First-principles data

In experiments on In0.5Al0.5P (zincblende random alloy, F-43m), the smallest direct gap is 2.6 eV (film, low-temperature optical absorption). GW (G₀W₀@PBEsol) gives ordered In0.5Al0.5P [P-4m2] (in the unit cell of GaAlP2) a theoretical E_gap of 1.9 eV.

In the lab, Si3N4 (amorphous) shows a band gap of 5.0 eV (approximate value). HSE06+D3(BJ) gives beta-Si3N4 [P63/m] (started as P63/m) a theoretical E_gap of 5.8 eV.

In experiments on Rh (Fm-3m) at ambient pressure, the band gap is 0 eV (a metal, no gap). WC gives Rh [Fm-3m] (at 10 GPa) a theoretical E_gap of 0.0 eV.

rSCAN predicts that half-Heusler YNiSb (under 1 GPa) has a theoretical E_gap of 0.4 eV.

When PtS (P42/mmc) at ambient pressure is measured, the band gap is 0.64 eV (thermal gap). HSEsol predicts that PtS [P42/mmc] (at 3 GPa) has a theoretical E_gap of 1.6 eV.

Experimentally, KYS2 (R-3m) has a band gap of 4.01 eV (doped, band edge in photoluminescence excitation). r2SCAN gives KYS2 [R-3m] (biaxially strained by -1.5% in the (0001) plane) a theoretical E_gap of 2.6 eV.

optB88-vdW gives LuBi2O4Cl [P4/mmm] a theoretical E_gap of 1.1 eV.

PBE predicts that GeSi2 [P3m1] (in the unit cell of SnSi2) has a theoretical E_gap of 0.2 eV.

In experiments on LiCl (Fm-3m) at ambient pressure, the optical gap is 8.6 eV (lowest absorption peak). GW (G₀W₀@PBE) gives B1 LiCl (under 5 GPa) a theoretical E_gap of 9.4 eV.

r2SCAN gives RuCu [P-6m2] a theoretical E_gap of 0.0 eV.

As measured, CdO (phase not stated) has a band gap of 0.84 eV (indirect). LDA gives wurtzite CdO [P63mc] a theoretical E_gap of 0.0 eV.

WC predicts that K2PtBr4 [P4/mmm] (biaxially strained by +2% in the (001) plane) has a theoretical E_gap of 1.4 eV.

GW (G₀W₀@PBEsol) predicts that Li2ZrN2 [P-3m1] has a theoretical E_gap of 2.6 eV.

As measured, unstrained SiC (phase not stated) has a band gap of 3.25 eV. HSE06 gives SiC [P-6m2] (biaxially strained by -1% in the (0001) plane) a theoretical E_gap of 2.5 eV.

Experimentally, unstrained CdCl2 (R-3m) has a band gap of 6.4 eV (single crystal, near-normal-incidence reflectance). HSE06@PBE predicts that CdCl2 [R-3m] (biaxially strained by +2.4% in the (0001) plane) has a theoretical E_gap of 4.6 eV.

PBEsol predicts that Rb2PbCl6 [Fm-3m] has a theoretical E_gap of 1.2 eV.